DFT results

compound	space group	case	method	remark	result	experimental value
Ru4S3OCl4	P3m1	-	rVV10	without LO-TO splitting	top optical phonon 451 cm-1	-
FeGe2	I4/mcm	+2.4% biaxial strain in the (110) plane	HSEsol	-	computed band gap 0.0 eV	unstrained FeGe2 (I4/mcm): band gap = 0 eV (metallic, no gap)
FeNi4	Immm	-	WC	-	density of states within about 0.2 eV of the Fermi level 1.187 states/eV per atom; spin polarisation near the Fermi level -72.60 %; largest spin moment on one atom 2.687 μB	-
CdMnS2	Pmm2	-	r2SCAN+rVV10	not the ground state	energy of formation -1.0 eV/atom	-
LiMnBr4	I-4	-	PBEsol+DMFT	-	largest lasting moment of a d shell in the paramagnet 4.111 μB; largest instantaneous moment of a d shell 4.204 μB	-
delafossite AgAlO2	R-3m	-1% biaxial strain in the (0001) plane	DFT (LDA)	-	volume 10 Å³/atom	unstrained AgAlO2 (P63/mmc): volume = 11.09 Å³/atom (diffraction)
Li3BrICl	Cc	under biaxial strain of +1.5% in the (100) plane, other dimensions fixed	DFT-PBEsol	-	static permittivity 5	-
InGaAlN3	P3m1	-	PET-OMat-S (machine-learned potential)	-	lowest optical phonon at the zone centre (negative if imaginary) 92.13 cm⁻¹; mean lattice thermal conductivity at 300 K 71.12 W/(m K); lattice thermal conductivity across the c axis at 300 K 81.57 W/(m K); lattice thermal conductivity along the c axis at 300 K 50.24 W/(m K); mean lattice thermal conductivity at 300 K with a single isotope of each element 75.13 W/(m K)	-